{"formula": "L21 Co₂TiAl", "xc": "HSE", "E_f [eV/atom]": -0.62, "experimental value": "formation enthalpy -220 kJ/mol (powder, 298 K, high-temperature direct synthesis calorimetry)"}
{"formula": "alpha-quartz-type GaAsO₄", "sg": "P3₁21, #152", "xc": "LDA", "mean atomic volume [A^3/atom]": 13.0, "experimental value": "volume 13.61 Å³/atom (173 K, diffraction)"}
{"formula": "ilmenite NiTiO3", "sg": "R-3", "xc": "PBE+D3", "remark": "D3 may have made this false; in its own antiferromagnetic order", "net magnetization [μB/atom]": 0.00, "experimental value": "saturation moment per atom 0.446 μB (in a saturating field, 1.5 K, pulsed-field magnetisation)"}
{"formula": "wurtzite InN", "sg": "P63mc", "xc": "GGA-PBE", "mean atomic volume [A^3/atom]": 16.1, "experimental value": "volume 15.39 Å³/atom (diffraction)"}
{"formula": "rhombohedral Cr₂(SO₄)₃", "sg": "R3̄, #148", "xc": "r2SCAN+D3", "remark": "D3 may have made this false", "calculated energy gap [eV]": 2.71}
{"formula": "orthorhombic LaAu", "sg": "Pnma, #62", "xc": "r2SCAN, corrected for spin-orbit coupling", "E_f [eV/atom]": -0.92}
{"formula": "zinc blende MnS", "xc": "LDA", "spin moment of manganese [Bohr magnetons]": 0.17, "experimental value": "ordered moment 5 μB (β, for Mn, 4.7 K)"}
{"formula": "alpha-WCl₆", "xc": "revTPSS", "remark": "it relaxed far from the starting structure", "mean atomic volume [A^3/atom]": 44.1, "experimental value": "volume 25.50 Å³/atom (diffraction)"}
{"formula": "B11 TiAu", "xc": "revTPSS", "E_f [eV/atom]": -0.44}
{"formula": "NaCeP2Se6", "sg": "P21/c", "xc": "r2SCAN0", "calculated direct gap E_g^dir [eV]": 3.97}
{"formula": "orthorhombic AgNbO₃", "sg": "Pbcm, #57", "xc": "revPBE+D3", "E_f [eV/atom]": -1.74}
{"formula": "orthorhombic In₄Se₃", "sg": "Pnnm, #58", "xc": "B3LYP", "remark": "it relaxed far from the starting structure", "mean atomic volume [A^3/atom]": 32.5}
{"formula": "cubic Ni₃S₄", "sg": "Fd3̄m, #227", "xc": "r2SCAN+rVV10", "mean atomic volume [A^3/atom]": 14.7, "experimental value": "volume 15.10 Å³/atom (diffraction)"}
{"formula": "orthorhombic LaInO3", "sg": "Pnma", "xc": "BLYP", "a-axis lattice constant [Å]": 6.075, "cell parameter along the b axis [Å]": 8.457, "unit cell dimension c [Å]": 5.837, "experimental value": "a = 5.941, b = 8.219, c = 5.725 Å (orthorhombic perovskite, single crystal, Pnma setting, on the paper's own axes)"}
{"formula": "zinc blende InSb", "sg": "F4̄3m, #216", "xc": "r²SCAN", "mean atomic volume [A^3/atom]": 35.2, "experimental value": "volume 33.85 Å³/atom (diffraction)"}
{"formula": "wolframite-type MgMoO4", "sg": "P2/c", "xc": "HSE", "calculated energy gap [eV]": 4.09, "experimental value": "MgMoO4 (C2/m): optical gap 4.97 eV (the energy at which the edge's Urbach tails converge, from 100 to 500 K, by optical absorption, on a single crystal)"}
{"formula": "α-Ti₃AlC₂", "xc": "BEEF-vdW", "isotropic shear modulus [GPa]": 129, "isotropic Young's modulus [GPa]": 304, "ν (polycrystalline)": 0.182, "second-order elastic constant C11 [GPa]": 354, "second-order elastic constant C12 [GPa]": 75.8, "second-order elastic constant C13 [GPa]": 70.2, "experimental value": "shear modulus 124 GPa, Young's modulus 297 GPa, Poisson's ratio 0.2 (295 K, pulse-echo ultrasound)"}
{"formula": "monoclinic Ba(N₃)₂", "sg": "P2₁/m, #11", "xc": "r2SCAN+rVV10", "E_f [eV/atom]": -0.29, "experimental value": "formation enthalpy -22.3 kJ/mol (298.15 K)"}
{"formula": "monoclinic Sn₂P₂Se₆", "sg": "P2₁/c, #14", "case": "at the r2SCAN+rVV10 geometry", "xc": "G0W0@PBE", "calculated energy gap [eV]": 1.85, "experimental value": "band gap 1.73 eV (single crystal)"}
{"formula": "α-MnAs", "sg": "P6₃/mmc, #194", "xc": "BEEF-vdW, with its ensemble's spread", "E_f [eV/atom]": -0.24, "experimental value": "formation enthalpy -56.9 kJ/mol"}
{"formula": "cristobalite-type BPO₄", "sg": "I4̄, #82", "xc": "revPBE", "static dielectric constant": 5.0}
{"formula": "HfB2O5", "sg": "P21/c", "xc": "optB88-vdW", "a-axis lattice constant [Å]": 4.402, "cell parameter along the b axis [Å]": 6.941, "unit cell dimension c [Å]": 9.011, "β angle [deg]": 90.77, "experimental value": "a = 4.384, b = 6.905, c = 8.973 Å (X-ray diffraction, on the paper's own axes)"}
{"formula": "siderite (FeCO₃)", "xc": "RPBE", "remark": "in its own antiferromagnetic order", "net magnetization [μB/atom]": 0.00}
{"formula": "fcc Cu", "xc": "vdW-DF-cx", "longitudinal velocity of sound [km s⁻¹]": 5.06, "transverse speed of sound [km s⁻¹]": 2.49, "θ_Debye [K]": 362, "experimental value": "longitudinal speed of sound 4700 m/s, or 4.7 km/s (typical value), transverse speed of sound 2.325 km/s (polycrystal, 295 K), Debye temperature 315 K (3-layer polytype, calorimetric, fitted where Cm = half of 3R)"}
{"formula": "1:2 ordered perovskite Ba₃MgNb₂O₉", "xc": "revPBE", "a-axis lattice constant [Å]": 5.867, "unit cell dimension c [Å]": 7.199, "experimental value": "a = 5.776, c = 7.089 Å (hexagonal perovskite, ceramic, 298 K)"}
{"formula": "corundum-type Mg₄Ta₂O₉", "xc": "revPBE", "remark": "the highest polar mode's", "zone-center TO phonon frequency [cm⁻¹]": 723}
{"formula": "α-K₂Hg₃Sn₂S₈", "xc": "r²SCAN", "a-axis lattice constant [Å]": 19.793, "cell parameter along the b axis [Å]": 10.038, "unit cell dimension c [Å]": 8.543, "experimental value": "a = 19.563, b = 9.853, c = 8.467 Å (single crystal, single-crystal X-ray diffraction, on the paper's own axes)"}
{"formula": "1T-SnSe2", "sg": "P-3m1", "xc": "HSE", "calculated energy gap [eV]": 1.43, "experimental value": "band gap 1.0 eV (1T layered hexagonal (trigonal), optical absorption)"}
{"formula": "2H-SnS2", "sg": "P-3m1", "xc": "BLYP", "remark": "it relaxed far from the starting structure; of the electrons alone, at long wavelengths", "n": 2.02, "birefringence Δn": 0.943, "experimental value": "refractive index 2.16 (at 589 nm, least principal value), size of the birefringence 0.69 (CdI2 type, single crystal, at 690 nm)"}
{"formula": "hexagonal Nd₃Ni₁₃B₂", "sg": "P6/mmm, #191", "xc": "GGA-PBEsol", "remark": "4f moments left out", "spin moment of nickel [Bohr magnetons]": 0.26}
{"formula": "delta-Er₂S₃", "sg": "P2₁/m, #11", "xc": "vdW-DF3-opt2", "E_f [eV/atom]": -2.19}
{"formula": "CuCd(SeO3)2", "sg": "P21/c", "xc": "rev-vdW-DF2", "spin moment of copper [Bohr magnetons]": 0.59}